TaMoS3Se [P-3m1], +2.4% uniaxial strain along [11-20], other dimensions held by PBE+D3(BJ) => density of states within about 0.4 eV of the Fermi level 0.333 states/eV per atom, energy relative to the unstrained cell 6.031 meV/atom, uniaxial stress, positive in tension 4.407 GPa
Ag2CeSe4Y [No. 12] by PBEsol => formation energy -1.10 eV/atom
β-CK2O3 [No. 15], +1.5% uniaxial strain along [010] by PBE => calculated smallest direct gap 3.777 eV
Fe3NNi [No. 221], at 6 GPa by PBEsol => magnetic moment 1.24 μB/atom [measured: Fe3NNi (Pm-3m) at ambient pressure: saturation moment per atom 1.43 μB (powder)]
TaTiC2 [R-3m] by PET-OMAD-S (machine-learned potential) => volume 10.4 Å³/atom
TaNbO5 [Pm], -2% biaxial strain in the (001) plane by PBEsol => lattice constant a 3.764 Å, lattice constant b 3.777 Å, lattice constant c 6.865 Å, density 6.270 g/cm³, mean distance to the nearest neighbour 1.896 Å, shortest distance from O to its first shell of neighbours 1.867 Å
Zr3Mo4CrN8 [P3m1] by PBEsol (remark: doubtful) => volume 10.4 Å³/atom
ordered Zr0.5Hf0.5MoSi2 [No. 25] by PBE => density 7.172 g/cm³, mean distance to the nearest neighbour 2.615 Å, lattice constant a 3.100 Å, lattice constant b 7.961 Å, lattice constant c 5.385 Å, mean distance from the Hf site to its 12 nearest neighbours 2.953 Å
CSn [No. 186] by HSE06@PBE => calculated smallest direct gap 1.694 eV
Mn2PdRh [No. 123] by PBE (remark: not the ground state) => formation energy -0.19 eV/atom
damiaoite (In2Pt) by SevenNet-0 (machine-learned potential) (remark: without LO-TO splitting) => highest zone-center phonon 110 cm-1
Zr2MoRh3 [R-3m], -1.5% biaxial strain in the (0001) plane by PBE => density of states within about 0.2 eV of the Fermi level 0.858 states/eV per atom, energy relative to the unstrained cell 7.989 meV/atom, mean in-plane stress, positive in tension -5.233 GPa